DFT results

Crystal	Symmetry	Theory	Theoretical band gap Eg [eV]	measured
monoclinic V3O5F	P2_1, monoclinic	HSE06	1.08	-
monoclinic C8H18Cd2Cl4N2O6	P2_1/c, monoclinic	r2SCAN+rVV10	4.87	-
trigonal AlGaAcH	P3m1, trigonal	HSE06	0.27	-
monoclinic GaHPo	Cm, monoclinic	HSE06	1.62	-
orthorhombic MoCaNa2F8	Pmmm, orthorhombic	HSE06	3.29	-
monoclinic ZnSc2Si2	C2/m, monoclinic	HSE06	0.00	-
triclinic C27H27NO4	P1, triclinic	HSE06	4.88	-
rhombohedral Y4SeS2	R-3m, rhombohedral	r2SCAN	0.00	-
orthorhombic Zn3LaP3	Pnma, orthorhombic	HSE06	0.55	Zn3LaP3 (hexagonal ScAl3C3-type, P63/mmc): band gap = 0.4 eV (powder, UV-Vis diffuse reflectance)
orthorhombic RhLaSe3	Pnma, orthorhombic	HSE06	0.71	-
tetragonal Sn2Al2Sr	I4/mmm, tetragonal	HSE06	0.00	-
Tl2ScNb6Cl18	R-3	r2SCAN	0.28	-